formula  symmetry  system  expt.  functional  computed energy band gap [eV]
Sc2O3  C2/m  -  Sc2O3 (cubic, Ia-3): band gap 6.0 eV  DFT (PBE)  4.1
AlNi₄Si  P6̄m2  -  -  LDA (VWN)  0.0
tin dioxide  C2/c  -  SnO2 (rutile, P42/mnm): band gap 3.8 eV (powder, UV-vis-NIR diffuse reflectance)  PBE+D3(BJ)  0.4
AlGaO3  R32  -  AlGaO3 (alloy, R-3c): band gap 6.45 eV (film, XPS energy-loss onset)  r2SCAN meta-GGA  4.5
LuCuSn  P63mc  +0.8% biaxial strain in the (10-10) plane  -  r2SCAN meta-GGA  0.0
Co₄Fe₉Mn₃  Pmmm  uniaxial strain ε = -0.75% along [001]  -  DFT (PBE)  0.0
6H-silicon carbide  -  +3.6% [112̄0]/[0001] shear strain  unstrained SiC (6H, P63mc): band gap 3.0 eV (UV-Vis-NIR transmission)  DFT (PBE)  1.8
Al4PN3  Cm  -  -  HSE03  1.0
cubic cesium lead bromide  Pm3̄m  +3.6% [001]/[110] shear strain  -  HSE06@PBE  1.9
SnHfPb₂O₆  P4/mmm  -  -  HSE06@PBE  3.6
lithium hexafluorostannate  P3̄1m  -  -  DFT (PBEsol)  5.1
ordered Mg₀.₂₅Zn₀.₇₅O  R3m  -  Mg0.25Zn0.75O (alloy, wurtzite, P63mc): band gap 3.8 eV (film, 300 K, optical absorption)  r2SCAN0  3.8
Pt2Mo-type Ni₂V  Immm  uniaxial strain ε = +1% along [100]  -  r2SCAN meta-GGA  0.0
AgLaSTe  P2₁/c  (010) plane strained biaxially by -0.8%  -  PBE0@PBE  2.1
InBr  Cmcm  -2% uniaxial strain along [100]  InBr (Cmcm): band gap 2.13 eV (an indirect exciton gap, at 2 K, by wavelength-modulated absorption, on a single crystal)  HSE06@PBE  1.6
PbSi5N8  F-43m  -  -  HSE06@PBE  3.6
HfNb3N4  Imm2  -  -  DFT-LDA  0.0
hcp Re  P63/mmc  +0.75% biaxial strain in the (0001) plane  unstrained Re (P63/mmc): band gap 0 eV (a metal, no gap)  DFT (PBEsol)  0.0
ordered Ga₀.₂₅Al₀.₇₅N  Cm  -  Ga0.25Al0.75N (alloy, P63mc): band gap 5.2 eV (film, doped, 295 K, photoluminescence)  SCAN  4.1
Hf₃SiO₈  P2/m  at 3 gigapascals  -  HSE06 hybrid DFT  4.6
HfLi₈O₆  R3̄  (0001) plane strained biaxially by +1.2%  -  DFT (PBEsol)  5.4
Zr2TaNbN4  Pmm2  +1% biaxial strain in the (001) plane  -  r2SCAN meta-GGA  0.0
InAlN2  P3m1  -  Al0.5In0.5N (alloy, wurtzite, P63mc): optical gap 2.56 eV (film, sputtered on sapphire, degenerate n-type 10^20-10^21 cm-3, Burstein-Moss shifted)  GW (G0W0 from PBE)  1.4
SnGe2Se3  C2/m  +0.75% biaxial strain in the (010) plane  -  DFT (PBE)  0.0